DFT results

Formula & Symmetry & Case & Functional & Remark & Result & measured \\
\hline
cubic AlAs & - & ε_[111] = -0.75%, uniaxial & HSE06@PBE & - & calculated direct band gap 2.754 eV & unstrained AlAs (F-43m): smallest direct gap = 3.0 eV (298 K) \\
Cu2CdHfO4 & C2/m & - & DFT-PBE & - & smallest first-neighbour distance of hafnium 2.087 Å; maximum first-shell bond length around hafnium 2.125 Å & - \\
MgHgH3F & Amm2 & at 8 GPa & HSEsol & - & calculated VBM–CBM gap 1.16 eV & - \\
α-quartz O2Si & P3_221, No. 154 & - & DFT-r2SCAN & doubtful: the differences between the cells may be largely numerical noise or rounding & hole effective mass (harmonic mean over directions) 3.266 m_0 & - \\
AgAs2EuPd & P4/nmm, No. 129 & - & MACE-MPA-0 (machine-learned potential) & - & Voigt–Reuss–Hill shear modulus 17.72 GPa; VRH Young's modulus 48.99 GPa; C11 95.90 GPa; C12 46.55 GPa; C13 61.03 GPa; C33 99.33 GPa & - \\
CdCuS2 & R3m, No. 160 & - & DFT-PBE & - & ΔHf -0.33 eV per atom & - \\
Al2FeLuO6 & P4/mmm, No. 123 & under 2.5 GPa & DFT-PBEsol & - & total magnetic moment per atom 0.50 Bohr magnetons per atom & - \\
O5PV2 & C2/c, No. 15 & - & PBE+U & - & total magnetic moment per atom 0.62 Bohr magnetons per atom & VP0.5O2.5 (alloy, C2/c): saturation moment per atom = 0.0775 μB (2 K, magnetisation) \\